WMo2CrN4 (space group P-3m1)
functional: SevenNet-0 (machine-learned potential)
softest optical mode frequency at q = 0 (negative if unstable): -73.95 1/cm

TaNb3As2Sb2 (space group Cm)
functional: PBE
ρ: 9.073 g cm⁻³
average nearest-neighbor distance: 2.671 Å
unit-cell edge length a: 12.48 Å
b: 3.588 Å
c lattice constant: 7.270 Å
lattice parameter β (conventional cell): 106.5 deg

intermetallic RuCuAl2 (space group #123), under biaxial strain of -2% in the (100) plane
functional: PBE
remark: without LO-TO splitting
highest phonon wavenumber at q = 0 (without LO–TO splitting): 419 1/cm

Ge3 Sn2 Te5 (space group #8), under biaxial strain of +2.4% in the (001) plane
functional: PBE
strain energy Es: 1.930 meV atom⁻¹
average in-plane stress (tensile positive): 0.777 GPa

wurtzite CdSe (space group P63mc)
functional: r2SCAN
softest optical mode frequency at q = 0 (negative if unstable): 32.08 1/cm

intermetallic Ni3Cu (space group #139), uniaxial [110] strain of +1.5%
functional: PBE
unit-cell edge length a: 3.576 Å
c lattice constant: 6.998 Å
ρ: 8.893 g cm⁻³
average nearest-neighbor distance: 2.502 Å
distance from nickel to the closest atom in its first coordination shell: 2.502 Å
maximum first-shell bond length around nickel: 2.547 Å

molybdenum tungsten chromium nitride MoWCr2N2 (space group #99)
functional: PBE
ρ: 10.60 g cm⁻³
average nearest-neighbor distance: 2.051 Å
unit-cell edge length a: 2.971 Å
c lattice constant: 7.312 Å
⟨d⟩ from the Mo site to its 5 NNs: 2.158 Å

AuCu3-type ScIn3 (space group #221)
functional: CHGNet 0.3.0 (machine-learned potential)
cell volume per atom: 24 Å^3/atom
experiment: volume 22.18 Å³/atom (diffraction)

GeSi7 (space group Pmm2)
functional: GFN1-xTB (tight binding)
calculated band-gap energy: 0.3 eV

tantalum tungsten nitride TaWN2 (space group #8), under biaxial strain of -1.6% in the (001) plane
functional: r2SCAN
unit-cell edge length a: 16.62 Å
b: 3.060 Å
c lattice constant: 5.670 Å
ρ: 13.57 g cm⁻³
average nearest-neighbor distance: 2.006 Å
distance from tantalum to the closest atom in its first coordination shell: 1.986 Å

zincblende MgS
functional: PBE
isotropic shear modulus μ (Hill approximation): 19.75 GPa
modulus of elasticity (Hill average): 53.01 GPa
elastic stiffness constant C11: 70.17 GPa
elastic stiffness constant C12: 48.65 GPa
elastic stiffness constant C44: 29.64 GPa

Bi2FeAlO6 (space group R3)
functional: MACE-MPA-0+D3(BJ) (machine-learned potential)
bulk modulus: 110 GPa

intermetallic PdNi3Sn4 (space group #6), under biaxial strain of +1% in the (100) plane
functional: PET-OMAD-S (machine-learned potential)
cell volume per atom: 17 Å^3/atom

iridium palladium nickel silicide IrPdNi2Si4 (space group #6), (010) plane strained biaxially by +2%, remaining dimensions unchanged
functional: PBE
DOS within ~0.2 eV of EF: 0.297 states/eV per atom

Ti4CrFe2Co (space group R3m)
functional: SevenNet-0 (machine-learned potential)
formation energy: -0.4 eV/atom

scandium silver oxide ScAgO3 (space group #221)
functional: WC
remark: doubtful
DOS within ~0.2 eV of EF: 0.243 states/eV per atom

brookite (TiO2), under biaxial strain of +0.5% in the (001) plane
functional: Buckingham (force field)
cell volume per atom: 11 Å^3/atom
experiment: unstrained TiO2 (Pbca): volume 10.72 Å³/atom (diffraction)

tin magnesium oxide SnMgO2 (space group #99)
functional: HSE06@PBE
calculated minimum vertical band gap: 2.943 eV

As1 I1 Ni2 (space group #160), 2 GPa
functional: PBE
DOS within ~0.2 eV of EF: 0.973 states/eV per atom
mean Fermi speed: 3.839 10⁵ m/s

C5 Si4 Sn1 (space group #156), under biaxial strain of -3.6% in the (0001) plane
functional: GW (G0W0 from PBE)
calculated minimum vertical band gap: 2.713 eV

intermetallic LuCoGa5 (space group #123), uniaxial [001] strain of -1%
functional: LDA
DOS within ~0.2 eV of EF: 0.261 states/eV per atom
strain energy Es: 0.874 meV atom⁻¹
uniaxial stress (tension positive): -1.744 GPa

manganese tin nitride Mn3SnN (space group #166), under biaxial strain of +1.5% in the (0001) plane
functional: PBE
DOS within ~0.4 eV of EF: 0.661 states/eV per atom
highest spin magnetic moment among all atomic sites: 2.740 μ_B
strain energy Es: 4.109 meV atom⁻¹
average in-plane stress (tensile positive): 3.576 GPa
experiment: unstrained Mn3SnN (T1 tetragonal (c/a > 1)): ordered moment 3.5 μB (for Mn, Mn(III) site, approximate, preliminary data, neutron diffraction)

MoAl4 (space group Immm)
functional: PBEsol
formation energy: 0.2 eV/atom

Br1 F3 (space group #36), uniaxial [001] strain of +3%
functional: rev-vdW-DF2
hole effective mass (harmonic mean over directions): 1.879 m0
strain energy Es: 1.195 meV atom⁻¹
uniaxial stress (tension positive): 0.759 GPa